Calculated properties

At the HSE06@PBE level, theta-alumina (space group C2/m, no. 12) ((001) biaxial strain, ε∥ = -3%, ε⊥ = 0) shows a computed band gap of 7.05 eV. As measured, unstrained Al2O3 (θ, C2/m) has a band gap of 7.4 eV.
At the DFT-PBEsol level, MnNi2Si (space group Pm-3m, no. 221) (remark: not the ground state) shows a density of 7.381 g/cm³, a mean distance to the nearest neighbour of 2.383 Å and a lattice constant a of 5.650 Å.
At the DFT-PBEsol level, YLuO3 (space group R3c, no. 161) (remark: without LO-TO splitting) shows a highest zone-center phonon of 597 cm⁻¹.
At the DFT-PBE level, FeIrMn2 (space group Fm-3m, no. 225) (-0.5% axial strain in the [001] direction) shows a density of 11.68 g/cm³, a mean distance to the nearest neighbour of 2.547 Å, a shortest distance from Mn to its first shell of neighbours of 2.547 Å, a longest distance from Mn to its first shell of neighbours of 2.547 Å and a mean transverse strain of 0.218 %.
At the MACE-MPA-0+D3(BJ) (machine-learned potential) level, Lu2InGaO6 (space group P-6m2, no. 187) shows a lowest optical phonon at the zone centre (negative if imaginary) of -54.14 cm⁻¹.
According to PET-OMat-S (machine-learned potential), CdZn3STe3 (space group Pm, no. 6) has a bulk modulus of 44 GPa.
At the HSE06@PBE level, Al2SeS (space group P-6m2, no. 187) ((0001) biaxial strain, ε∥ = +4.5%, ε⊥ = 0) shows a computed smallest direct gap of 2.311 eV.
At the DFT-PBE level, In8N7As (space group Cm, no. 8) ((100) in-plane biaxial strain of +1%) shows a lattice constant a of 24.70 Å, a lattice constant b of 3.665 Å, a lattice constant c of 6.467 Å, a density of 6.412 g/cm³, a mean distance to the nearest neighbour of 2.219 Å and a shortest distance from As to its first shell of neighbours of 2.534 Å.
At the DFT-PBE level, ZrTaNbN3 (space group C2/c) (+0.5% uniaxial strain along [001]) shows a volume of 11.3 Å³ per atom.
At the r²SCAN+rVV10 level, WPtS4 (space group P2/m, no. 10) shows a mean distance from the S site to its 3 nearest neighbours of 2.411 Å.
According to DFT-PBE, Eu2GaAl3 (space group R-3m, no. 166) ((0001) in-plane biaxial strain of -2.25%) has a computed band gap of 0.00 eV.
According to DFT (LDA), a sheet of HfSnSe4 has a work function of 5.99 eV.
According to DFT-PBEsol, a sheet of MoSeTe (under an in-plane biaxial strain of +1.5%) (remark: doubtful) has an electron affinity of 4.88 eV.
At the DFT-PBE level, Hf3Zr2N5 (space group R-3m, no. 166) ((0001) in-plane biaxial strain of -1.5%) shows a strain normal to the (0001) plane of 1.310 %.
According to DFT-PBEsol, Nb4Ag (space group I4/mmm, no. 139) has a volume of 17.4 Å³ per atom.
According to PBE0, Sr3Ti2SnO9 (space group P4/mmm, no. 123) has a computed band gap of 4.09 eV.
At the DFT (LDA) level, LiFeP (space group P4/nmm, no. 129) (-1.5% axial strain in the [001] direction) shows a density of states within about 0.2 eV of the Fermi level of 0.506 states/eV per atom, an energy relative to the unstrained cell of 1.195 meV/atom and a uniaxial stress, positive in tension of -1.785 GPa.
At the DFT-r2SCAN level, WC-type niobium nitride (space group P-6m2, no. 187) (+0.5% axial strain in the [0001] direction) (remark: without LO-TO splitting) shows a highest zone-center phonon of 526 cm⁻¹.
At the DFT (LDA) level, FePt2Ni9 (space group P4/mmm, no. 123) (-1% axial strain in the [001] direction) shows a magnetic moment of 0.73 μB per atom.
At the SCAN level, theta-tantalum nitride (space group P-6m2, no. 187) shows a formation energy of -1.29 eV per atom. Experiment gives TaN (phase not stated) a formation enthalpy of -252 kJ/mol, or -1.31 eV/atom (298 K).
At the MACE-MPA-0+D3(BJ) (machine-learned potential) level, Sc3TaO7 (space group C2221, no. 20) ((010) in-plane biaxial strain of -0.8%) shows an energy relative to the unstrained cell of 1.685 meV/atom and a mean in-plane stress, positive in tension of -2.916 GPa.
According to DFT-r2SCAN, half-Heusler ScNiSb has a Poisson's ratio (Hill average) of 0.231, a longitudinal speed of sound in a polycrystal of 5.639 km/s, a transverse speed of sound in a polycrystal of 3.337 km/s and an elastic Debye temperature of 414.7 K.
At the PBE+U level, AgV3Co2O8 (space group P-1, no. 2) shows a volume of 11.6 Å³ per atom.
According to DFT-r2SCAN, WC-type vanadium nitride (space group P-6m2, no. 187) (remark: doubtful) has a density of states within about 0.2 eV of the Fermi level of 0.123 states/eV per atom.
According to r²SCAN+rVV10, ZrSn3S8 (space group C2/m) has a hole mass (harmonic mean over directions) of 0.637 m_e.
At the DFT-PBEsol level, Ti2GaAl (space group Cmmm, no. 65) shows a lattice constant a of 5.567 Å, a lattice constant b of 7.955 Å, a lattice constant c of 2.799 Å, a density of 5.156 g/cm³, a mean distance to the nearest neighbour of 2.783 Å and a shortest distance from Ga to its first shell of neighbours of 2.783 Å.
According to DFT-PBEsol, CdSnPAs (space group R3m, no. 160) has a density of states within about 0.2 eV of the Fermi level of 0.236 states/eV per atom and a mean Fermi velocity of 3.768 10⁵ m/s.
According to r²SCAN+rVV10, MoCrS4 (space group P-6m2, no. 187) (remark: without LO-TO splitting) has a highest zone-center phonon of 503 cm⁻¹.
At the DFT-PBEsol level, Ca3FeN3 (space group P63/m, no. 176) ((0001) in-plane biaxial strain of -0.5%) shows a lattice constant a of 7.071 Å, a lattice constant c of 4.944 Å, a density of 3.383 g/cm³, a mean distance to the nearest neighbour of 2.041 Å, a shortest distance from Ca to its first shell of neighbours of 2.434 Å and a longest distance from Ca to its first shell of neighbours of 2.585 Å.
At the rSCAN level, WSSe (space group P-3m1) shows a computed smallest direct gap of 1.820 eV. Experimentally, WSSe (alloy, P63/mmc) has an optical gap of 1.77 eV (1 layer, micro-photoluminescence peak).
At the DFT-PBEsol level, HfGeO4 (hafnium germanate) (space group P-4m2, no. 115) shows a volume of 10.4 Å³ per atom. In experiments on HfGeO4 (I41/a), the volume is 10.34 Å³/atom (diffraction).
According to DFT-PBEsol, Pb2SnNbO6 (space group P4/mmm) has a volume of 14.0 Å³ per atom.